Calculated properties

1. Be3HgTe2S2 [Cmm2]: DD-r2SCANH calculated energy band gap 1.71 eV
2. tetragonal Cd2PbGeP4 [I-4, No. 82]: DFT-LDA modulus of rigidity (Hill average) 32.24 GPa, VRH Young's modulus 83.99 GPa, highest Γ-point phonon frequency of the simulation cell 362.1 cm-1, Poisson's ratio from the Hill-averaged bulk and shear moduli 0.302, longitudinal sound speed in the polycrystalline material 4.553 km/s, S-wave velocity of the polycrystalline material 2.423 km/s
3. WMo2Se6 [Cm]: r2SCAN+D3(BJ) average interlayer distance d 6.502 Å
4. alpha-NbPd3, substitutional gold on the palladium site (Au_Pd) (site 1 of 2), 1 in 27: r2SCAN+D3(BJ)-ATM electronic DOS in a window of about ±0.4 eV centered on the Fermi energy 0.478 states/eV per atom
5. GaPTe2Se2 [P1]: hybrid DFT (HSE06) (remark: doubtful) direction-averaged hole mass m_h (harmonic mean) 0.493 m₀
6. tetragonal Au7AgGa2Sb2 [I4/mmm, No. 139], neutral carbon interstitial (C_i), 24-atom cell: DFT (PBEsol) electronic DOS in a window of about ±0.4 eV centered on the Fermi energy 0.370 states/eV per atom
7. TiAu2 [I4/mmm], Ge substituting for Au, 1 in 18: vdW-DF2 electronic DOS in a window of about ±0.4 eV centered on the Fermi energy 0.748 states/eV per atom, spin polarization near E_F 15.77 %, net spin magnetization integrated over the cell 4.748 μB, maximum local spin moment 0.626 μB
8. (10-10) trigonal Pt3GeBi5 surface [P31m, No. 157], 5.7 Å film: hybrid DFT (HSE06) calculated energy band gap 0.00 eV
9. (11-20) rhombohedral LiSn3BiTe5 surface [R3m, No. 160], 8.8 Å film: rev-vdW-DF2 (remark: doubtful: it includes the strain energy of another functional's geometry) surface formation energy 0.41 J/m²
10. V2PdAuS4 [P-3m1], Mn substituting for V, 1 in 8: DFT-LDA (remark: doubtful: it includes the strain energy of another functional's geometry) energy of substitution 1.31 eV
11. hexagonal Ga2S3, substitutional cobalt on the gallium site (Co_Ga) (site 1 of 2), 1 in 12: hybrid DFT (HSE06) unit cell dimension a 6.509 Å, lattice constant c 18.11 Å, average distance from the impurity site to the 4 nearest atoms 2.334 Å, volume change per atom -0.582 %
12. monoclinic Pt2SSe3 [Cm, No. 8], freestanding sheet, 2 layers: rVV10 cleavage energy E_cl 0.54 J/m²
13. (110) tetragonal V3Au2 surface [I4/mmm, No. 139], 4.3 Å film: DFT-LDA work function 4.65 eV
14. hexagonal YTaN2 [P63/mmc, No. 194]: hybrid DFT (HSE06) electronic DOS in a window of about ±0.4 eV centered on the Fermi energy 0.025 states/eV per atom
15. YP5 [P21/m], (001) surface, 5.2 Å film: r2SCAN+rVV10 work function 4.76 eV
16. (111) cubic Cu3Sn surface [Pm-3m, No. 221], 4.4 Å film: rMS-RPBEl (remark: doubtful: it includes the strain energy of another functional's geometry) surface formation energy 0.80 J/m²
17. tetragonal BaRhIrSn2 [P4/nmm, No. 129], neutral tin-on-rhodium antisite defect (Sn_Rh), 30-atom cell: DFT (r2SCAN) mean outward displacement of first-shell atoms from the defect site 0.166 Å, largest atomic shift in the host crystal 0.170 Å
18. orthorhombic Sr2Te5Se [Cmm2, No. 35]: DFT (PBEsol) (remark: doubtful) ε_∞ (isotropic average) 16.66, orientationally averaged refractive index in the long-wavelength limit 4.082
19. trigonal In2Al6AsSb7 [P3m1, No. 156], substitutional tin on the antimony site (Sn_Sb) (site 6 of 7), 1 in 28: optB88-vdW (remark: doubtful: the moment doesn't fit the electron count, so bands are partly filled on this k-mesh) net spin magnetization integrated over the cell 0.548 μB, maximum local spin moment 0.088 μB
20. Co8Ni [I4/mmm], neutral C interstitial, 27-atom cell, Ni-rich: DFT (r2SCAN) ΔE_f 1.47 eV
21. Zr2Ga [P63/mmc]: DFT (r2SCAN) formation energy from the elements -0.50 eV per atom; vs experiment: Zr2Ga (I4/mcm): formation enthalpy = -160 kJ/mol (give or take 0.022, by direct synthesis calorimetry)
22. tetragonal ZnAl [P4/nmm, No. 129], neutral oxygen interstitial (O_i), 32-atom cell: r2SCAN+rVV10 (remark: doubtful) electronic DOS in a window of about ±0.4 eV centered on the Fermi energy 0.305 states/eV per atom
23. hexagonal SrPtSb [P-6m2, No. 187]: DFT (PBEsol) electronic DOS in a window of about ±0.2 eV centered on the Fermi energy 0.480 states/eV per atom, mean magnitude of the group velocity on the Fermi surface 6.188 10⁵ m/s
24. In4AlPSb4 [Imm2], (100) surface, 8.9 Å film: DFT (r2SCAN) CBM depth below vacuum 3.79 eV